formula  symmetry  system  theory  remark  result  experimental value
silver titanium fluoride Ag3TiF7  R3m, rhombohedral  -  BEEF-vdW  -  median optical excitation energy 7.034 eV  -
ZrGeO4  P4/nbm, tetragonal  under biaxial strain of +2% in the (001) plane  r2SCAN+D3(BJ)  doubtful  orientationally averaged effective hole mass (harmonic average) 1.083 m₀  -
PuCs2O2F4  C2/m, monoclinic  -  r2SCAN  doubtful: it includes the strain energy of another functional's geometry  formation energy -3.16 eV atom⁻¹  -
Mg4CdS3Te2  Imm2, orthorhombic  -  mBEEF  -  formation energy -1.21 eV atom⁻¹  -
C8H6N2O2Te4  P-1  at 1.5 GPa  rVV10  -  calculated band gap 0.00 eV  -
rock-salt YAs  Fm-3m  on the lattice of NpAs  SCAN+rVV10  -  mean density of states in a window of roughly ±0.2 eV centred on E_F 0.086 states/eV per atom  -
Hg2BeSSe2  P3m1, trigonal  -  PET-OMat-S (machine-learned potential)  -  formation energy -0.04 eV atom⁻¹  -
La4AsS3  R-3m, rhombohedral  -  PET-OMat-S (machine-learned potential)  -  shear modulus (VRH average) 36.19 GPa; VRH-averaged elastic modulus E 93.44 GPa; c11 122.3 GPa; c12 44.04 GPa; c13 59.07 GPa; c33 101.8 GPa  -
β-Pt3Nb  -  under biaxial strain of -3.6% in the (010) plane  r2SCAN  -  mean atomic volume 15.1 Å3/atom  unstrained Pt3Nb (P21/m): volume = 15.35 Å³/atom (diffraction)
intermetallic Mg2HfAl  P4/mmm, tetragonal  -  r2SCAN  -  theoretical density 5.399 g/cm³; mean NN distance 2.951 Å; a 4.173 Å; length of lattice vector c 4.488 Å; average distance from the Al site to its 12 nearest neighbors 3.026 Å  -
intermetallic Ta2TiMo5  I4/mmm, tetragonal  -  PET-MAD-S 1.6 (machine-learned potential)  -  formation energy -0.16 eV atom⁻¹  -
intermetallic Ti2TaMoRh2  P4mm, tetragonal  -  HSE12s  -  calculated band gap 0.00 eV  -
cobalt platinum germanide Co6PtGe4  P3m1, trigonal  under biaxial strain of +1.5% in the (0001) plane  HSE06  doubtful: this method may have relaxed the cell to another structure than the given one  mean density of states in a window of roughly ±0.4 eV centred on E_F 0.279 states/eV per atom; spin polarization near the Fermi level -12.88 %; largest single-site spin moment (m_max) 2.005 μ_B; strain energy 5.657 meV per atom; mean in-plane stress (negative in compression) 4.142 GPa  -
indium scandium aluminum nitride InSc2Al4N7  R3m, rhombohedral  under biaxial strain of +1% in the (0001) plane  PET-MAD-S 1.6 (machine-learned potential)  -  strain energy 2.769 meV per atom; mean in-plane stress (negative in compression) 3.594 GPa  -
SnTa2O6  C2/c  -  r2SCAN  -  median optical excitation energy 6.533 eV  -
calcium titanium nitride Ca4TiN4  P-1, triclinic  -1% axial strain in the [001] direction  r2SCAN  -  mean atomic volume 15.7 Å3/atom  unstrained Ca4TiN4 (P-1): volume = 15.77 Å³/atom (diffraction)